First-principles data

| crystal | space group | system | measured | method | remark | result |
|---|---|---|---|---|---|---|
| cubic PdAuSn | F4̄3m | - | - | GGA-PBEsol | - | electronic DOS in a window of about ±0.2 eV centered on the Fermi energy 0.470 states/eV per atom; ⟨v_F⟩ 9.371 10⁵ m/s; intraband plasma frequency ω_p (isotropic average) 7.370 eV; ρ_0λ averaged over transport directions 8.603 10⁻¹⁶ Ω m² |
| cubic barium silicide (BaSi₂) | P4₃32 | under biaxial strain of -2% in the (111) plane | unstrained BaSi2 (P-3m1): volume 25.20 Å³/atom (diffraction) | GGA-PBEsol | - | cell volume per atom 23.9 Å³ per atom |
| Na2TeCl4I2 | I4/m | - | - | r2SCAN-L | - | calculated smallest direct gap 1.355 eV |
| tetragonal Mg₂CdZn₂S₅ | I4̄m2 | under biaxial strain of +3% in the (001) plane | - | r²SCAN | - | calculated smallest direct gap 2.665 eV |
| CaGeIn4Se8 | R3m | on the lattice of CaGeIn4S8 | - | TM | doubtful: a control may not isolate what it is meant to, or may not be quite as described | electronic DOS in a window of about ±0.4 eV centered on the Fermi energy 0.142 states/eV per atom |
| Zr2Ag3Ge | Pmm2 | - | - | MACE-MPA-0 (machine-learned potential) | without LO-TO splitting | highest optical phonon frequency at Γ 199 1/cm |
| alpha-platinum(IV) oxide | P6₃mc | under biaxial strain of +2% in the (0001) plane | PtO2 (P-3m1): band gap 1.3 eV (film, optical) | GW (G0W0 from r2SCAN) | - | calculated bandgap 2.45 eV |
| rhombohedral Ge₂SeTe | R3m | - | - | rVV10 | - | elastic stiffness c13 18.48 GPa; elastic stiffness c33 32.74 GPa; elastic stiffness c44 6.96 GPa; Hill-averaged Poisson ratio 0.331 |